crystal & symmetry & case & functional & remark & result & experiment \\
\hline
As4 Ni4 V3(100) & Pm & - & RPBE & on the first side of (100), next to Ni and V & E_a(H2(g) dissociative adsorption, RPBE) 0.19 eV; transition-state energy E_TS for dissociative adsorption of H2 with the RPBE functional 0.19 eV; RPBE dissociative adsorption energy of H2 (adjacent fragments) -0.49 eV & - \\
Fe1 Ge2 Mn3(100) & Amm2 & no spin & r2SCAN+rVV10 & - & specific surface energy 1.79 J m⁻² & - \\
calcium orthogermanate (Ca2GeO4) & I41/acd & - & DFT-r2SCAN & - & atomic volume 11.6 A^3/atom & Ca2GeO4 (Pnma): volume = 14.46 Å³/atom (295 K, diffraction) \\
As2 Co1 Ni1 & P-3m1 & - & DFT-PBEsol & - & elastic shear modulus 63 GPa; modulus of elasticity 169 GPa & - \\
Ca6 F1 N1 Sn2(221) & Fm-3m & - & DFT-r2SCAN & may be polar & specific surface energy 0.88 J m⁻² & - \\
kagome-staircase nickel orthovanadate & - & - & DFT-r2SCAN & - & incompressibility 146 GPa & bulk modulus = 139 GPa (orthorhombic kagome staircase, 300 K, high-pressure synchrotron powder XRD) \\
Au3 Ba2 Sr2 & Cmcm & - & DFT-r2SCAN & - & formation energy -0.68 eV/atom & - \\
N5 Sc1 U4 & I4/mmm & - & DFT-r2SCAN & - & incompressibility 195 GPa & - \\